Be3PdTe4 [P4_2/mmc, #131]
functional: r2SCAN+rVV10
ΔEf: -0.4 eV per atom

Ta2NbB2 [Cmmm, #65], (310) facet
functional: DFT (r2SCAN)
surface energy σ: 3.5 J m-2

TiSe [P6_3/mmc, #194]
functional: DFT (r2SCAN)
elastic shear modulus: 83 GPa
Young modulus: 198 GPa

Li3Mg2Si5 [P4/mmm], (110) surface
functional: DFT (r2SCAN)
surface energy σ: 0.3 J m-2

TiAs2Se2 [R-3m, #166]
functional: rev-vdW-DF2
volume per atom: 22 Å^3/atom

Rb2Te2 [Pbam, #55]
functional: r2SCAN+rVV10 with independent particles and HSE06's gap, where absorption reaches 1 per μm
remark: by direct transitions alone, 0.46 eV above the indirect gap
photon energy at α = 1 × 10⁴ cm⁻¹: 1.45 eV

KInTe2 [I4/mcm]
functional: r2SCAN with independent particles and HSE06's gap, at long wavelengths
long-wavelength birefringence in the independent-particle approximation: 0.291
index of refraction n(λ → ∞) at the independent-particle level: 2.63

Ti4B2C2O [P-3m1, #164]
functional: DFT (r2SCAN)
total magnetic moment per atom: 0.0 μ_B/atom

Re3Ir [P6_3/mmc, #194]
functional: DFT (r2SCAN)
ΔEf: -0.2 eV per atom

ZnAl3ZrN5 [P6_3mc, #186]
functional: a fit to the RPA's screening (on r2SCAN's bands)
inverse screening length μ: 1.38 Å⁻¹

perovskite CaMoO3
functional: r2SCAN+U
total magnetic moment per atom: 0.0 μ_B/atom

Cd7SiAs6 [P213]
functional: hybrid DFT (HSE06)
computed minimum direct band gap: 0.16 eV

Ca2Hg11Pb5 [P3m1]
functional: linear response in PBEsol
electron-phonon coupling strength: 1.20

LaWN3 [R3c, #161]
functional: DFT (r2SCAN)
ΔEf: -1.2 eV per atom

Zr6Ti2Re [R-3, #148], (10-11) facet
functional: DFT (r2SCAN)
surface energy σ: 1.6 J m-2

MgTaVCoIr2Sb3 [Cc, #9]
functional: DFT (r2SCAN)
density: 10.55 g cm⁻³
energy relative to competing phases: 13 meV per atom
crystal binding energy relative to isolated atoms: 5.05 eV per atom

Sr3CaCo4N4 [Pmmm, #47], temperature: 300
functional: DFT (r2SCAN)
remark: without scattering by spins
phonon thermal conductivity κph in the direction where it is highest, from the Boltzmann equation with r2SCAN at room temperature: 65.41 W m-1 K-1
isotope-pure κph at room temperature, averaged over directions (BTE, r2SCAN): 27.56 W m-1 K-1
κ_lat along the a axis at room temperature from the phonon Boltzmann equation in r2SCAN: 7.69 W m-1 K-1
component of the lattice thermal conductivity tensor along b at room temperature (DFT-r2SCAN, BTE): 8.45 W m-1 K-1
lattice thermal conductivity along the c axis at room temperature (BTE, r2SCAN): 65.41 W m-1 K-1

BeO [F-43m, #216]
functional: evGW0
computed E_gap: 10.5 eV
experiment: BeO (wurtzite, P63mc): band gap = 10.6 eV

Ni7Pt [Fm-3m, #225], (331) facet
functional: DFT (r2SCAN)
surface energy σ: 2.3 J m-2

Zr2Nb3In [P4/mmm, #123]
functional: DFT (r2SCAN)
bulk elastic modulus: 127 GPa

KNa5AlAs3 [P21/c]
functional: DFT (r2SCAN)
ΔEf: -0.6 eV per atom

BaPd3Sb4 [Cmcm, #63]
functional: DFT (r2SCAN)
ΔEf: -0.6 eV per atom

FeTi6SbO16 [C2/m, #12]
functional: r2SCAN+U
total magnetic moment per atom: 0.0 μ_B/atom

TaW3Si8 [P4/mmm, #123]
functional: DFT (r2SCAN)
density: 9.70 g cm⁻³
energy relative to competing phases: 25 meV per atom
crystal binding energy relative to isolated atoms: 6.08 eV per atom
D(EF): 0.24 per eV per atom

normal spinel Mg2TiO4
functional: r2SCAN+U
remark: with a line 92% as strong at 650 cm⁻¹
position of the strongest IR band: 388 cm-1

Te8S [C2, #5]
functional: hybrid DFT (HSE06)
computed minimum direct band gap: 1.07 eV

MgIr2O4 [Fd-3m, #227]
functional: DFT (r2SCAN)
total magnetic moment per atom: 0.0 μ_B/atom

MoB2S4 [P3m1, #156]
functional: r2SCAN+rVV10
density: 3.74 g cm⁻³
energy relative to competing phases: 14 meV per atom
crystal binding energy relative to isolated atoms: 5.11 eV per atom

MnTi2O5 [C2/c, #15]
functional: derived from displacements and Berry phases for the dielectric response (r2SCAN)
ω_min of the polar optical modes: 127 cm-1

CaHgO2 [R-3m, #166]
functional: DFT (r2SCAN)
elastic shear modulus: 17 GPa
Young modulus: 47 GPa

Cd2In6Sn2AsP9 [P1]
functional: r2SCAN+rVV10
bulk elastic modulus: 68 GPa

Ga3GeCN3 [Pmn21], temperature: 300
functional: DFT (r2SCAN)
lattice thermal conductivity along the c axis at room temperature (BTE, r2SCAN): 131.29 W m-1 K-1